Calculated properties

[r2SCAN] ZrB12 (Fm-3m), (001) surface, 7.4 Å film (remark: doubtful: it includes the strain energy of another functional's geometry): surface energy = 4.0 J/m2
[SevenNet-0 (machine-learned potential)] monoclinic Mg3ZnO4 (P2/m, No. 10), copper atom occupying a zinc lattice site (Cu_Zn), on 1 of 4 sublattice sites: substitution energy = 1.8 eV
[HSEsol] trigonal Na3Cl2I (P-3m1, No. 164), sulfur atom occupying an iodine lattice site (S_I), at a (0001) biaxial strain of +2.4% (ordered structure's axes), site fraction 1/4: computed widest gap near the Fermi level = 3.298 eV, computed gap between filled and empty levels = 0.000 eV, largest spin moment on one atom = 0.489 μB
[r2SCAN] AlB2-type HfB2, carbon atom occupying a boron lattice site (C_B), on 1 of 16 sublattice sites: density of states within about 0.4 eV of the Fermi level = 0.132 states/eV per atom
[r2SCAN] Li4PbSe2I2 (P4/mmm), neutral Pb-on-I antisite (4-fold site), 36-atom cell, from the pure elements (remark: doubtful: it includes the strain energy of another functional's geometry): formation energy = 2.8 eV
[r2SCAN] orthorhombic W2MoSi6 (C222, No. 21), neutral silicon antisite on the tungsten site (Si_W), 36-site supercell, all Δμ = 0 relative to the elemental phases: formation energy = 5.0 eV
[PET-OMat-S (machine-learned potential)] TaNbN2 (P-6m2), (11-20) surface, 8.9 Å film: surface energy = 2.7 J/m2
[HSE06] α-SnSe (Pnma, No. 62): computed band gap = 1.0 eV; vs experiment: band gap 0.96 eV (orthorhombic alpha-SnSe, single crystal, 300 K)
[r2SCAN] tetragonal Si5C (I-4m2, No. 119): lattice constant a = 3.580 Å, lattice constant c = 15.43 Å
[PBE] InAlN2 (Pmn21): volume = 13 Å³/atom
[WC] LiOH, neutral O vacancy in a sheet, 24-atom cell, from the pure elements: formation energy = 4.2 eV
[PET-OMat-S (machine-learned potential)] (110)-oriented zinc blende GaP surface (F-43m, No. 216), t_film = 9.6 Å: surface energy = 0.7 J/m2; vs experiment: surface energy 0.94 J/m² ((110) face, fracture energy, fracture experiments)
[PBE] orthorhombic GeSiO4 (Cmmm, No. 65), boron atom occupying a silicon lattice site (B_Si), on 1 of 4 sublattice sites (remark: doubtful): substitution energy = 4.8 eV
[PET-MAD-S 1.6 (machine-learned potential)] CaF2 (Fm-3m): volume = 13 Å³/atom; vs experiment: volume 13.59 Å³/atom (diffraction)
[PBE] monoclinic WMo3S8 (Cm, No. 8), 2D sheet, 1-layer: mean electron effective mass = 0.40 m_e
[PBEsol] (001)-oriented bcc Fe surface (Im-3m, No. 229), t_film = 8.5 Å: density of states within about 0.2 eV of the Fermi level = 1.165 states/eV per atom, spin polarisation near the Fermi level = -43.07 %, largest spin moment on one atom = 2.959 μB